DFT results

Within DFT-LDA, the ordered Sn0.5Ge0.5(001) surface in Pmma, No. 51 (18.5 Å film, hydrogen-capped) is found to have an electron work function of 4.44 eV.

As incorporated on the Te sublattice (As_Te) in Al2Cu2S3Te in C2, No. 5 (1 in 4) was studied in PET-OMat-S (machine-learned potential), where its energy of substitution equals 0.46 eV.

Within WC, Zn4CdMgO6 in C2/m, No. 12 (remark: doubtful: it includes the strain energy of another functional's geometry) is found to have a ΔH_f of -1.62 eV atom⁻¹.

A neutral Ga vacancy (V_Ga) in GaMnCu2Se4 in I-42m, No. 121 (32-atom cell) was studied in r2SCAN meta-GGA, where its average outward relaxation of the first-neighbor shell around the defect equals 0.027 Å and its maximum atomic displacement in the host lattice equals 0.126 Å.

Within r2SCAN meta-GGA, Zn incorporated on the Pd sublattice (Zn_Pd) (site 3 of 3) in Ni3Pd3Co4 in P3m1, No. 156 (16.7% Zn) is found to have an electronic density of states near the Fermi level (within about 0.4 eV) of 0.944 states/eV per atom, a spin polarization near E_F of -67.86 %, a net μ_spin per cell of 21.49 Bohr magnetons and a largest single-site spin moment (m_max) of 2.125 Bohr magnetons.

Ga6Al2As7Sb in Cm was studied in HSE06 hybrid DFT, where its average distance from Al to its 4 nearest neighbors equals 2.481 Å.

La incorporated on the Nb sublattice (La_Nb) in C15 Co2Nb (1 in 8) was studied in v2-sregTM, where its electronic density of states near the Fermi level (within about 0.4 eV) equals 1.385 states/eV per atom.

the Ti3Se4(110) surface in C2/m, No. 12 (13.3 Å film) was studied in optB88-vdW, where its calculated bandgap equals 0.00 eV. Experimentally, bulk Ti3Se4 (C2/m) has a band gap of 0 eV (metallic, no gap).